{"compound": "ZrAl₄C₄", "space_group": "P-3m1, #164", "method": "DFT-r2SCAN", "mean atomic volume [Å^3/atom]": 11.8}
{"compound": "Bi₂MgO₅", "space_group": "Pbca, #61", "method": "DFT-HSE06", "computed energy gap [eV]": 1.66}
{"compound": "TlZn8Te6Se3", "space_group": "P1", "system": "no spin", "method": "r²SCAN+rVV10", "D_calc [g/cm3]": 5.86, "cohesive energy [eV/atom]": 2.70}
{"compound": "Zn5In4N6", "space_group": "R-3m", "method": "DFT-r2SCAN", "D_calc [g/cm3]": 6.05, "formation energy ΔEcp relative to the most competing phases [meV/atom]": 43, "cohesive energy [eV/atom]": 3.07}
{"compound": "MoAs₂Se", "space_group": "P-1, #2", "method": "DFT-r2SCAN", "net magnetic moment μ [μB/atom]": 0.00}
{"compound": "SmZnAsO", "space_group": "R-3m, #166", "method": "DFT-r2SCAN", "rigidity modulus [GPa]": 52, "Young's modulus [GPa]": 133}
{"compound": "aluminum nitride", "space_group": "P4/nmm, #129", "method": "r²SCAN+rVV10", "E_f [eV/atom]": -1.07, "expt.": "AlN (P63mc): formation enthalpy = -318 kJ/mol (298 K, Kubaschewski thermochemical tables)"}
{"compound": "antiferrodistortive STO", "method": "r²SCAN+U+rVV10", "D_calc [g/cm3]": 5.14, "formation energy ΔEcp relative to the most competing phases [meV/atom]": -54, "expt.": "SrTiO3 (Pm-3m): density = 5.13 g/cm³ (synthetic)"}
{"compound": "CoAlO₃", "space_group": "C2/m, #12", "method": "DFT-r2SCAN", "E_f [eV/atom]": -2.23}
{"compound": "tantalum mononitride", "space_group": "Pm, #6", "method": "DFT-r2SCAN", "rigidity modulus [GPa]": 228, "Young's modulus [GPa]": 559, "expt.": "TaN (ε, P-62m): Young's modulus = 575.65 GPa (293 K)"}
{"compound": "ordered Mg₀.₂Zn₀.₈O", "space_group": "P4₂/m, #84", "method": "r²SCAN+rVV10", "net magnetic moment μ [μB/atom]": 0.00}
{"compound": "Cu8TiTe4I4", "space_group": "F-43m", "method": "DFT-PBEsol", "bulk modulus [GPa]": 56}
{"compound": "NiRh₂Bi₆(0 0 1) slab", "space_group": "Cm, #8", "system": "sites: 1", "method": "RPA, on RPBE's structures", "oxygen adsorption energy in the random phase approximation [eV]": 1.22, "E_ads^RPA(OH) [eV]": 0.68, "RPA adsorption energy of O relative to that of OH [eV]": 0.54}
{"compound": "CaPdC₃", "space_group": "P6/mmm, #191", "method": "DFT-r2SCAN", "net magnetic moment μ [μB/atom]": 0.00}
{"compound": "Cs₂(SH)(SeH)", "space_group": "Pm, #6", "method": "DFT-HSE06", "computed energy gap [eV]": 3.97}
{"compound": "Ca₄Re₂₅", "space_group": "I-43m, #217", "method": "DFT-r2SCAN", "net magnetic moment μ [μB/atom]": 0.00}
{"compound": "Ti₄TaGe₃", "space_group": "I4/mcm, #140", "method": "DFT-r2SCAN", "E_f [eV/atom]": -0.66}
{"compound": "Zr3Co", "space_group": "Pnma", "method": "DFT-r2SCAN", "D_calc [g/cm3]": 6.86, "formation energy ΔEcp relative to the most competing phases [meV/atom]": 44, "cohesive energy [eV/atom]": 5.55, "DOS at the Fermi level [per eV per atom]": 1.20, "expt.": "Zr3Co (PuBr3 (BRe3) type, Cmcm): density = 7.07 g/cm³"}
{"compound": "Zr₃₆Au₁₇BC₁₈", "space_group": "P-6m2, #187", "method": "DFT-r2SCAN", "computed energy gap [eV]": 0.00}
{"compound": "RhPt4", "space_group": "I4/m", "system": "(100) surface", "method": "DFT-r2SCAN", "E_vac − EF [eV]": 5.15}
{"compound": "SrCrF₄(1 0 0) slab", "space_group": "I4/mcm, #140", "system": "against: Si", "method": "HSE06, as a correction to r²SCAN+rVV10", "HSE06 depth of the valence band maximum below the vacuum level [eV]": 6.19, "HSE06 electron affinity [eV]": 1.85}
{"compound": "ordered Cd₀.₅Zn₀.₅Se₀.₅S₀.₅", "space_group": "Pna2₁, #33", "method": "r²SCAN+rVV10", "D_calc [g/cm3]": 5.09, "formation energy ΔEcp relative to the most competing phases [meV/atom]": 31, "cohesive energy [eV/atom]": 3.02}
{"compound": "CsInF₃", "space_group": "Fm-3m, #225", "method": "r²SCAN+rVV10", "mean atomic volume [Å^3/atom]": 20.2}
{"compound": "ScNi₃(0 1 1) slab", "space_group": "Pmc2₁, #26", "method": "DFT-r2SCAN", "γ_surf [J/m²]": 2.06}
{"compound": "AgBi₂TaO₄(TeO₃)₂(1 1 0) slab", "space_group": "P-1, #2", "method": "DFT-r2SCAN", "γ_surf [J/m²]": 0.30}
{"compound": "Ca₉Bi₂Te₆", "space_group": "Cmc2₁, #36", "method": "DFT-HSE06", "computed energy gap [eV]": 1.14}
{"compound": "Nd₅NSe₄", "space_group": "P2₁/m, #11", "method": "DFT-r2SCAN", "mean atomic volume [Å^3/atom]": 24.7}
{"compound": "Mg₂ZnBeTe₄", "space_group": "Cm, #8", "method": "r²SCAN+rVV10", "computed minimum vertical gap between the valence and conduction bands [eV]": 2.23}
{"compound": "KTi6Nb3Pb3Sn2", "space_group": "C2/m", "method": "r²SCAN+rVV10", "mean atomic volume [Å^3/atom]": 21.6}
{"compound": "LiZn₄Ga", "space_group": "P2₁/m, #11", "method": "r²SCAN+rVV10", "E_f [eV/atom]": -0.11}
{"compound": "CaLaLuO₄", "space_group": "Pnma, #62", "method": "PBE0", "computed energy gap [eV]": 5.33}
{"compound": "HfMoCo₂Si₂", "space_group": "Pmc2₁, #26", "method": "DFT-HSE06", "computed energy gap [eV]": 0.00}